DFT results

As measured, unstrained Ti (P63/mmc) has a volume of 17.64 Å³/atom (diffraction). At the GFN1-xTB (tight binding) level, hcp titanium (+2.4% (0001) biaxial strain) shows a volume of 19 Å^3/atom. At the MS2 level, LaAgO2 [R-3m, No. 166] shows a calculated smallest direct gap of 3.029 eV.